First-principles data

Crystal & Symmetry & Case & experimental value & Theory & Remark & Result \\
\hline
Sm$_{3}$InN & Pm-3m, No. 221 & - & - & PBE & - & electronic DOS in a window of about ±0.4 eV centered on the Fermi energy 3.466 states/eV per atom; spin polarization near the Fermi level 79.65 %; max. atomic spin moment m$_{s}$ 5.407 μ_B \\
Zr2RuPtNi2Si4 & C222 & - & - & PBE & - & electronic DOS in a window of about ±0.4 eV centered on the Fermi energy 0.531 states/eV per atom; arithmetic mean of the Voigt and Reuss shear moduli 84.09 GPa; VRH Young's modulus 218.2 GPa; highest zone-center phonon frequency of the computed cell 514.6 1/cm; enthalpy of mixing ΔH$_{mix}$ from the I-4m2 end members ZrRuNiSi$_{2}$ and ZrPtNiSi$_{2}$ -8.468 meV atom⁻¹ \\
gallium monophosphide & R-3m, No. 166 & (11-20) slab, slab thickness = 5.8 Å & bulk GaP (F-43m): smallest direct gap 2.74 eV & PBE0@PBE & - & calculated minimum direct band gap 1.371 eV \\
Sn$_{5}$Ge$_{3}$ & P-43m, No. 215 & aluminum-for-germanium substitution, on 1 of 12 sublattice sites & - & r2SCAN & doubtful & energy of substitution 0.09 eV \\
VSSe & P3m1, No. 156 & two-dimensional (2D) nanosheet, layer count 3 & - & LDA & - & calculated band gap 0.00 eV \\
wurtzite InN & P63mc & Pb substituting for In, 1 in 18 & - & r2SCAN & - & energy of substitution 1.96 eV \\
niobium(III) nitride & I4$_{1}$md, No. 109 & (110) slab, slab thickness = 7.1 Å & - & rVV10 & - & VBM depth below vacuum 3.14 eV \\
MgPb$_{3}$ & P-6m2, No. 187 & (11-20) slab, slab thickness = 7.0 Å & - & EAM (force field) & - & surface energy 0.43 J m-2 \\
CaGaGeH & P3m1 & (11-20) surface, 6.2 Å film & - & PBE & - & surface energy 0.74 J m-2 \\
nevskite (bismuth monoselenide) & - & neutral bismuth-on-selenium antisite (site 3 of 3), 36-atom host supercell & - & PBE+D3(BJ) & - & calculated gap between the highest occupied and lowest unoccupied levels 0.000 eV \\
SnSi$_{7}$ & Amm2, No. 38 & neutral tin vacancy, 32-atom cell, Sn-rich growth conditions & - & PBEsol & - & E$_{form}$ 2.29 eV \\
WTiTeSe$_{3}$ & - & two-dimensional (2D) nanosheet & - & PBEsol & doubtful & vacuum work function 5.17 eV \\
indium(II) telluride & P6$_{3}$/mmc, No. 194 & two-dimensional (2D) nanosheet, layer count 2 & - & HSE06 & - & VBM depth below vacuum 5.39 eV \\
In$_{2}$CTe & R3m, No. 160 & - & - & PBEsol & - & formation energy from the elements 0.50 eV per atom \\
gallium monoarsenide & P3m1, No. 156 & germanium-for-gallium substitution, on 1 of 18 sublattice sites & - & PBEsol & - & lattice constant a 4.033 Å; lattice parameter c 6.594 Å; avg. dopant–NN distance (4 neighbors) 2.496 Å; volumetric strain based on volume per atom 0.969 % \\
CdCuF4 & I4/mcm & - & - & r2SCAN+rVV10 & - & max. atomic spin moment m$_{s}$ 0.769 μ_B \\
yttrium trichloride & C2/m, No. 12 & two-dimensional (2D) nanosheet, 1 monolayer & - & r2SCAN+D3(BJ) & - & conduction-band effective mass 1.69 m0 \\
niobia & Pmmn, No. 59 & - & Nb2O5 (orthorhombic, Pbam): band gap 3.5 eV & PBE & - & calculated minimum direct band gap 2.890 eV \\
Ga$_{3}$AlAs$_{2}$P$_{2}$ & Cm, No. 8 & (010) slab, slab thickness = 9.8 Å & - & PBEsol & - & VBM depth below vacuum 5.22 eV \\
LiBSTe & Pmm2, No. 25 & - & - & PBEsol & doubtful: the k-mesh, or the interpolation on it, may be too coarse & electronic DOS in a window of about ±0.4 eV centered on the Fermi energy 0.194 states/eV per atom \\
Cd$_{2}$SeTe & P3m1, No. 156 & arsenic-for-tellurium substitution, on 1 of 9 sublattice sites & - & PBEsol & - & lattice constant a 4.410 Å; lattice parameter c 7.300 Å; avg. dopant–NN distance (4 neighbors) 2.572 Å; volumetric strain based on volume per atom -1.394 % \\
CuGaSSe & Cc & (010) surface, 3.8 Å film & - & PBE & - & electron affinity (EA) 3.63 eV \\
HfWCN & P3m1, No. 156 & - & - & PBEsol & - & V/N 11.0 Å³/atom \\
c-indium sesquioxide & - & - & band gap 2.9 eV (cubic bixbyite) & revTPSS & - & calculated widest gap in the density of states around E$_{F}$ 0.919 eV; calculated gap between the highest occupied and lowest unoccupied levels 0.919 eV \\